DFT results

[PBE] FeNi5 in P-3m1, at 4 GPa: net magnetic moment μ = 0.94 μB per atom
[PBEsol] monoclinic HfSn2SiO8 in P2, at the lattice parameters of Sn2GeSiO8: theoretical min. direct gap = 3.167 eV
[rSCAN] CaAl2HfO6 in R32: hole eff. mass (directional harmonic avg.) = 0.961 m₀
[RPBE] CoRuSn4 in P4/mmm: bulk modulus = 100 GPa
[PBE] WZ gallium arsenide: density = 5.054 g cm⁻³, mean NN distance = 2.487 Å, lattice parameter a = 4.053 Å, unit-cell parameter c = 6.681 Å, As-site bond length averaged over the 4 nearest neighbours = 2.490 Å [measured: a = 3.989, c = 6.564 Å (powder); GaAs (cubic, F-43m): density 5.3 g/cm³ (single crystal)]
[PBE] orthorhombic RbKH2O2 in Amm2, under an applied pressure of 6 GPa: volume = 13.7 Å^3/atom
[MACE-MPA-0 (machine-learned potential)] rhombohedral Zn2Cd5SSe6 in R3m, biaxially strained by +1.5% in the (10-10) plane: energy difference ΔE with respect to the unstrained lattice = 2.670 meV atom⁻¹, average in-plane stress (tensile positive) = 1.029 GPa
[PBE] tetragonal Au2Ti in I4/mmm: net magnetic moment μ = 0.11 μB per atom
[PBE] rhombohedral Al4AsSb3 in R3m, +3% biaxial strain in (0001), no Poisson relaxation: energy difference ΔE with respect to the unstrained lattice = 19.12 meV atom⁻¹, average in-plane stress (tensile positive) = 3.334 GPa
[PBE] orthorhombic Al2LuLaO6 in Pmma: lattice parameter a = 7.522 Å, lattice parameter b = 5.313 Å, unit-cell parameter c = 5.331 Å, density = 7.231 g cm⁻³, mean NN distance = 1.989 Å
[LDA] YLiS2O8 in Amm2 (remark: doubtful): electron effective mass = 1.30 m₀
[PET-OMAD-S (machine-learned potential)] Sc2GaAl2N5 in R3m: ΔHf = -1.32 eV per atom
[PBEsol] orthorhombic ZrGeSi2O8 in Cmm2 (remark: without LO-TO splitting): ω_max(Γ) = 874 cm-1
[PBEsol] orthorhombic W4Ti3 in Fmmm, under uniaxial strain of -1.6% in the [001] direction: theoretical band gap = 0.00 eV
[LDA] orthorhombic indium bismuthide in Pmmn: D(EF) = 0.427 states/eV per atom, average Fermi velocity = 10.70 10⁵ m/s
[PBEsol] trigonal Na2As2SnS6 in P-3: lowest optical-branch frequency at the BZ center (negative for an imaginary mode) = 62.31 cm-1, one-third of the trace of the high-frequency dielectric tensor = 7.229, n_avg (long-wavelength limit, mean over directions) = 2.689
[PET-OMAD-S (machine-learned potential)] hexagonal SbIn2Bi3 in P-6m2: ΔHf = 0.10 eV per atom
[PET-OMat-S (machine-learned potential)] pyrite-type palladium diarsenide: lowest optical-branch frequency at the BZ center (negative for an imaginary mode) = 92.99 cm-1
[LDA] trigonal Al7Cu4Ni2Co2 in P3m1, biaxially strained by -3.6% in the (0001) plane: density of states N(E) averaged over approximately EF ± 0.4 eV = 0.680 states/eV per atom, spin polarisation near the Fermi level = -42.22 %, maximum local spin moment = 1.191 Bohr magnetons
[PBE] tetragonal MgNaAs in P4/nmm: lowest optical-branch frequency at the BZ center (negative for an imaginary mode) = 82.13 cm-1
[PBEsol] rhombohedral zinc metagermanate in R3c, at the lattice parameters of ZnSnO3 (remark: doubtful: the gap is so narrow that the bands may be inverted): electron effective mass = 0.13 m₀
[PBE+U] triclinic BiNiAsO5 in P-1: maximum local spin moment = 1.800 Bohr magnetons
[MACE-MPA-0 (machine-learned potential)] tetragonal Sn2PtY in P4/mmm: ΔHf = -0.62 eV per atom
[PBE] rhombohedral cobalt(II) oxide in R-3m: density of states N(E) averaged over approximately EF ± 0.4 eV = 0.861 states/eV per atom, maximum local spin moment = 2.340 Bohr magnetons [measured: CoO (Fm-3m): ordered moment 3.8 μB (for Co, bulk)]
[SevenNet-0 (machine-learned potential)] YZnGaO4 in R3m, -1.6% biaxial strain in the (10-10) plane: energy difference ΔE with respect to the unstrained lattice = 3.991 meV atom⁻¹, average in-plane stress (tensile positive) = -3.136 GPa
[PET-OMat-S (machine-learned potential)] B2 MnAu in Pm-3m (remark: not the ground state; without LO-TO splitting): ω_max(Γ) = 158 cm-1
[PET-OMat-S (machine-learned potential)] tetragonal ZnCdTe2 in P-4m2, biaxially strained by -1.2% in the (110) plane: lowest optical-branch frequency at the BZ center (negative for an imaginary mode) = 42.54 cm-1
[PBE] MnNi2O3 in P-3m1: ΔHf = -0.79 eV per atom
[rVV10] hexagonal MoTi3Se8 in P-6m2, at the lattice parameters of W3MoSe8: mean NN distance = 2.561 Å, Ti-site bond length averaged over the 6 nearest neighbours = 2.559 Å
[PET-MAD-S 1.6 (machine-learned potential)] trigonal ZnPbSeTe in P3m1 (remark: without LO-TO splitting): ω_max(Γ) = 184 cm-1
[PBEsol] orthorhombic Ru2ScKO6 in Amm2: density of states N(E) averaged over approximately EF ± 0.2 eV = 0.663 states/eV per atom, spin polarisation near the Fermi level = 17.02 %, maximum local spin moment = 0.500 Bohr magnetons
[revPBE] Sn2Ge2SSe3 in Pm: hole eff. mass (directional harmonic avg.) = 0.450 m₀